Ba2HgSe2F2 [P-4m2] by WC => average volume per atom 25 Å³ per atom
RuCo2NiAl2 [P3m1], pressure: 7.5 GPa by DFT (LDA) (remark: doubtful) => average volume per atom 11 Å³ per atom
Mo4SeTe7 [P3m1] by vdW-DF2 => average volume per atom 30 Å³ per atom
NbO [Pm-3m], +0.75% uniaxial strain along [111] by DFT (r2SCAN) => average volume per atom 13 Å³ per atom [experiment: unstrained NbO (Pm-3m): volume = 12.44 Å³/atom (diffraction)]
GeSi5 [P-3m1], [0001] axis strained uniaxially by -1% by DFT (PBEsol) => average volume per atom 20 Å³ per atom
Sn2Te3 [P1], +1% isotropic strain within the (001) plane by hybrid DFT (HSE06) => average volume per atom 34 Å³ per atom
Hg3Zn3S4Te2 [P3m1] by PET-OMat-S (machine-learned potential) => average volume per atom 26 Å³ per atom
Sr2CaCoS6 [P21/c], antiferromagnetic order between adjacent (001) planes by DFT (PBEsol) => average volume per atom 21 Å³ per atom
ZnTa2O6 [C2], +2.4% isotropic strain within the (001) plane by DFT (PBEsol) => average volume per atom 13 Å³ per atom [experiment: unstrained ZnTa2O6 (Pbcn): volume = 11.32 Å³/atom (diffraction)]
CoNiAl2 [Pmma] by DFT (r2SCAN) => average volume per atom 11 Å³ per atom
CH7N3O3 [P21/c] by r2SCAN+D3(BJ) => average volume per atom 8 Å³ per atom
HfPdCu [I4mm], -1.5% isotropic strain within the (110) plane by hybrid DFT (HSE06) => average volume per atom 16 Å³ per atom